{"formula": "La3Mg2Sn", "sg": "Cmmm", "case": "+2.4% strain along the [010] axis, no transverse cell relaxation", "xc": "hybrid DFT (HSE06)", "theoretical band gap [eV]": 0.00}
{"formula": "O8PSc2V", "sg": "I-4m2", "case": "pressurized to 6 GPa", "experiment": "ScV0.5P0.5O4 (alloy, I41/amd) at ambient pressure: band gap = 3.46 eV (295 K, diffuse reflectance)", "xc": "DD-r²SCANH", "theoretical band gap [eV]": 5.40}